Simulation summary

formula, space group, system, observed, method, remark, result
Zn2SiO4, I-42d, "Se substituting for Zn, 1 in 12", -, DFT (PBEsol), -, substitutional energy 4.66 eV
Ga5AlP2As4, Pmm2, "germanium-for-gallium substitution (Ge_{Ga}) (site 4 of 5), 1/10 substitution", -, r2SCAN meta-GGA, -, unit-cell edge length a 3.988 Å; unit-cell parameter b 3.964 Å; c 16.75 Å; average bond length at the dopant site (4 nearest neighbors) 2.457 Å; change in cell volume per atom 0.652 %
SrYCuS3, P21/m, "(010) slab, 5.8 Å thin film", -, r2SCAN meta-GGA, -, surface formation energy 0.99 J/m^2
BaMn2PAs, I4mm, -, -, MACE-MPA-0 (machine-learned potential), without LO-TO splitting, highest-frequency Γ mode without LO–TO splitting 327 cm^-1
TiNb2Mo4Al, C2/m, -, -, HSE06 hybrid DFT, -, calculated band-gap energy 0.00 eV
Rh5NiAl4, P4/mmm, "neutral rhodium vacancy defect (Vac_{Rh}) (site 1 of 3), supercell size: 40 atoms, reference: pure elements", -, DFT (PBEsol), -, E_f 2.53 eV
Ir2ZnGa, Fm-3m, "neutral Ga vacancy, 32-atom cell", -, HSE12s, doubtful, density of states N(E) averaged over approximately EF ± 0.4 eV 0.249 states/eV per atom
Pd7Al3, C2/m, "(110) slab, 7.7 Å thin film", -, HSE06 hybrid DFT, -, density of states N(E) averaged over approximately EF ± 0.2 eV 0.240 states/eV per atom
tetragonal BiOBr, P4/nmm, "neutral O vacancy, 24-atom cell, from the pure elements", -, r2SCAN+D3(BJ), -, E_f 4.06 eV
In2AlPAs2, P-3m1, -, -, AM05, -, density of states N(E) averaged over approximately EF ± 0.4 eV 0.451 states/eV per atom
Fr2NbSeBr5, I4mm, "(100) slab, 3.8 Å thin film", -, DFT (PBEsol), -, surface formation energy 0.11 J/m^2
3R-AgInO2, -, "aluminum-for-indium substitution (Al_{In}), 1/7 substitution", -, r2SCAN meta-GGA, -, unit-cell edge length a 3.225 Å; c 18.86 Å; average bond length at the dopant site (6 nearest neighbors) 1.952 Å; change in cell volume per atom -4.028 %
Zr8C3N4, C2/m, -, -, DFT-LDA, -, density of states N(E) averaged over approximately EF ± 0.4 eV 0.267 states/eV per atom
Cd3Zn2S2Se3, Cm, "As substituting for Se (next to 1 Cd and 3 Zn), 1 in 9", -, DFT (PBEsol), "doubtful: the moment doesn't fit the electron count, so bands are partly filled on this k-mesh", calculated largest energy gap near the Fermi level 0.506 eV; calculated highest occupied to lowest unoccupied eigenvalue gap 0.000 eV
D03 Fe3Ga, Fm-3m, -, ordered moment = 1.7 μB (for Fe), r2SCAN meta-GGA, -, density of states N(E) averaged over approximately EF ± 0.4 eV 0.746 states/eV per atom; near-EF spin polarization -55.65 %; maximum local spin moment 2.719 μB
Ca3Ga2Ge4, C2/m, "indium-for-germanium substitution (In_{Ge}) (next to 1 Ga and 2 Ge), 1/12 substitution", -, HSE06 hybrid DFT, -, density of states N(E) averaged over approximately EF ± 0.4 eV 0.165 states/eV per atom